Simulation summary

Calculations on fcc elemental lead with DFT (PBE) yield a cell volume per atom of 31.8 Å³ per atom. In the lab, Pb (Fm-3m) shows a volume of 30.33 Å³/atom (diffraction). Calculations on ordered In0.5Al0.5P (space group P3m1, no. 156) (-4.5% biaxial (0001) strain at constant perpendicular cell length) with DFT (PBEsol) yield a reciprocal of the direction-averaged inverse hole effective mass of 0.317 mₑ, a strain energy of 58.21 meV/atom and a ⟨σ_∥⟩ (tension positive) of -9.866 GPa. With DFT (PBEsol), we obtain for LaIrSi3 (space group I4mm, no. 107) (+2% biaxial (001) strain at constant perpendicular cell length) an electrical resistivity at 300 K of 29.3 micro-ohm cm. With DFT (r2SCAN), we obtain for LaS (lanthanum monosulphide) (space group P6_3/mmc, no. 194) an electrical resistivity at 300 K of 40.2 micro-ohm cm. Experimentally, LaS (Fm-3m) has a resistivity of 25 μΩ cm (295 K). Calculations on B2AsSb (space group R3m, no. 160) (uniaxial [0001] strain of +0.75%) with mBJ yield a reciprocal of the direction-averaged inverse hole effective mass of 0.246 mₑ. With PET-OMAD-S (machine-learned potential), we obtain for hcp technetium a cell volume per atom of 14.0 Å³ per atom. Experiment gives it a volume of 14.30 Å³/atom (diffraction). With GW (G₀W₀@PBE), we obtain for rock-salt NaCl (space group Fm-3m) a calculated lowest direct band-gap energy E_dir of 8.085 eV. Experiment gives it a band gap of 8.5 eV (rock-salt, approximate). With PBE0@PBE, we obtain for K2PdBr4 (dipotassium tetrabromopalladate) (space group P4/mmm, no. 123) (in the K2PdCl4 lattice) a calculated lowest direct band-gap energy E_dir of 3.086 eV. Experiment gives unstrained K2PdBr4 (P4/mmm) an optical gap of 1.82 eV (single crystal, 8 K, optical absorption). Calculations on hcp zirconium (at 2 GPa) with EAM (force field) yield a cell volume per atom of 22.9 Å³ per atom. Measurements on Zr (P63/mmc) at ambient pressure find a volume of 23.28 Å³/atom (diffraction). With DFT (r2SCAN), we obtain for hcp elemental cadmium (uniaxially strained by +1.6% along [0001], zero transverse strain) a lowest optical-branch frequency at the BZ center (negative for an imaginary mode) of 33.11 cm⁻¹, a ρ_ph(300 K) in the ab plane of 15.96 micro-ohm cm, an e-ph resistivity at 300 K (I ∥ c) of 28.09 micro-ohm cm, a λ_e-ph of 1.136 and an electron mean free path at 300 K of 7.103 nm. When unstrained Cd (P63/mmc) is measured, the electron–phonon coupling constant is 0.38 (by McMillan's formula, inverted McMillan formula from Tc and the Debye temperature). When unstrained Cd (hcp, P63/mmc) is measured, the resistivity is 7.79 μΩ cm (along c, 298 K). When unstrained Cd (hexagonal, P63/mmc) is measured, the resistivity is 6.8 μΩ cm (single crystal, in the basal plane, 293 K). Calculations on Al2AsSb (space group P-4m2) (+1.5% biaxial strain in the (001) plane, other dimensions held) with DFT (r2SCAN) yield a CBM effective mass of 0.16 mₑ. Calculations on antifluorite dipotassium telluride (uniaxial [001] strain of +2%) with DFT (PBEsol) yield a cell volume per atom of 44.1 Å³ per atom. Experimentally, unstrained K2Te (Fm-3m) has a volume of 45.15 Å³/atom (diffraction). With DFT (PBEsol), we obtain for chalcopyrite silver gallium disulfide a cell volume per atom of 20.9 Å³ per atom. In experiments on it, the volume is 21.15 Å³/atom (diffraction). Calculations on L12 ScAl3 (space group Pm-3m) with PW91 yield a K_0 of 85 GPa. When ScAl3 (Pm-3m) is measured, the bulk modulus is 91.5 GPa (L12 ordered cubic, 298 K). With DFT (PBEsol), we obtain for clausthalite (lead monoselenide) (at 6 GPa) a cell volume per atom of 25.9 Å³ per atom. As measured, PbSe (Fm-3m) at ambient pressure has a volume of 28.71 Å³/atom (diffraction). Calculations on InBP2 (space group R3m, no. 160) with DFT (PBEsol) yield a Debye temperature from elastic constants of 397.5 K. Calculations on O3-NaRhO2 (space group R-3m, no. 166) with DFT (PBEsol) yield a cell volume per atom of 10.7 Å³ per atom. Experimentally, it has a volume of 10.75 Å³/atom (diffraction). With PET-OMat-S (machine-learned potential), we obtain for ordered Hf0.5Zr0.5N (space group R3m, no. 160) (remark: without LO-TO splitting) a highest phonon wavenumber at q = 0 (without LO–TO splitting) of 508 cm⁻¹. Calculations on ordered Mg0.5Zn0.5S (space group P-4m2, no. 115) with GLLB-SC yield a calculated VBM–CBM gap of 4.62 eV. With DFT (PBEsol), we obtain for HgZn2SSe2 (space group I-4m2, no. 119) a K_0 of 64 GPa. With PET-OMAD-S (machine-learned potential), we obtain for CaAlSiH (space group P3m1) a K_0 of 55 GPa. Calculations on Cr3Si-type Mo3Os with DFT (PBEsol) (remark: doubtful) yield a λ_e-ph of 1.379 and an electron mean free path at 300 K of 1.405 nm. Calculations on ordered Ga0.5Al0.5P (space group P-4m2, no. 115) (ε_biax = +2% in the (001) plane) with WC yield a CBM effective mass of 0.28 mₑ. Calculations on CaNi2As2 (space group I4/mmm) with DFT (PBEsol) yield a ρ_calc of 6.362 g/cm^3, a mean NN distance of 2.493 angstrom, a lattice parameter a of 4.036 angstrom, a c-axis length of 9.847 angstrom and an average distance from the Ni site to its 4 nearest neighbors of 2.332 angstrom. As measured, CaNi2As2 (I4/mmm) has a = 4.055, c = 9.921 Å (collapsed-tetragonal ThCr2Si2-type, single crystal, 300 K, single-crystal XRD). With DFT (PBEsol), we obtain for NaCl-type strontium monotelluride a lattice parameter a of 6.615 angstrom, a ρ_calc of 4.938 g/cm^3 and a mean NN distance of 3.308 angstrom. Measurements on SrTe (Fm-3m) find a = 6.66 Å (NaCl type, 298 K) and a density of 4.83 g/cm³ (rock-salt). Calculations on Sr4TeO3 (space group Pm-3m, no. 221) with rSCAN (remark: doubtful: it includes the strain energy of another functional's geometry) yield an E_form of -2.13 eV per atom. Calculations on alpha-quartz silicon(IV) oxide (space group P3_121, no. 152) with DFT (PBEsol) yield a lattice parameter a of 4.958 angstrom, a c-axis length of 5.453 angstrom, a ρ_calc of 2.578 g/cm^3, a mean NN distance of 1.621 angstrom, a smallest first-neighbour distance of silicon of 1.621 angstrom and a longest Si bond length in the first coordination shell of 1.625 angstrom. In the lab, SiO2 (P3121) shows a = 4.913 Å (low quartz (α-quartz)) and a density of 2.65 g/cm³ (α-quartz (low quartz)). Calculations on rock-salt ScSb (space group Fm-3m) with DFT (PBEsol) (remark: doubtful) yield an electrical resistivity at 300 K of 15.2 micro-ohm cm. With DFT (PBEsol), we obtain for ordered In0.25Ga0.5Al0.25P (space group P-42m, no. 111) (remark: without LO-TO splitting) a highest phonon wavenumber at q = 0 (without LO–TO splitting) of 420 cm⁻¹. Calculations on fcc gold with DFT-LDA yield a K_0 of 194 GPa. Experimentally, it has a bulk modulus of 171 GPa (fcc, 298 K, from elastic constants). With AM05, we obtain for α-calcium metal (ε_biax = +2% in the (111) plane) a D(E) averaged from about 0.2 eV below to about 0.2 eV above E_F of 1.294 states/eV per atom, a Fermi velocity averaged over the Fermi surface of 3.809 10⁵ m/s, an intraband plasma frequency ω_p (E ∥ c) of 3.724 eV, a ρ_0λ averaged over transport directions of 13.79 10⁻¹⁶ Ω m², an ab-plane ρ × λ of 13.31 10⁻¹⁶ Ω m² and an out-of-plane (c-axis) ρλ product of 14.86 10⁻¹⁶ Ω m². Calculations on TiNbCN (space group P4/mmm) with DFT (r2SCAN) yield a D(E) averaged from about 0.2 eV below to about 0.2 eV above E_F of 0.357 states/eV per atom, a Fermi velocity averaged over the Fermi surface of 7.749 10⁵ m/s, a VRH shear modulus G of 200.0 GPa, a polycrystalline Young's modulus (Hill) of 491.3 GPa, a single-crystal elastic constant C11 of 549.6 GPa and a single-crystal elastic constant C12 of 214.7 GPa. In the lab, TiNbCN (alloy, Fm-3m) shows a Young's modulus of 460 GPa (sound velocity).